Computed values

With SevenNet-l3i5 (machine-learned potential), we obtain for LaAuGe in P63mc a formation energy from the elements of -0.89 eV atom⁻¹.
Calculations on SiGe2N4 in P21/m with PBE yield a shortest N–X distance (X in the first shell) of 1.739 Å and a distance from nitrogen to the furthest atom in its first coordination sphere of 1.871 Å.
With PET-MAD-S 1.6 (machine-learned potential), we obtain for LuBa₂Cu₃O₆ in P4/mmm, no. 123 ((001) biaxial strain, ε = -0.8%) a volume of 14.4 A^3/atom. In the lab, unstrained LuBa2Cu3O6 (P4/mmm) shows a volume of 14.55 Å³/atom (diffraction).
Calculations on B2 WMo in Pm-3m (+0.75% biaxial strain in the (001) plane) with PBE yield a volume of 16.1 A^3/atom.
Calculations on In3NAsSb in P3m1 with PW91 yield a DOS near EF (about ±0.4 eV) of 0.152 states/eV per atom.
With CHGNet 0.3.0 (machine-learned potential), we obtain for GeSi₂ in P3m1, no. 156 an incompressibility of 62 GPa.
With optB86b-vdW, we obtain for ordered Ga₀.₅Al₀.₅N in P3m1, no. 156 an orientationally averaged effective hole mass (harmonic average) of 0.655 m0.
Calculations on ordered In₀.₇₅Ga₀.₂₅Te₀.₅Se₀.₅ in F222, no. 22 (P = 1.5 GPa) with LDA yield a volume of 25.7 A^3/atom.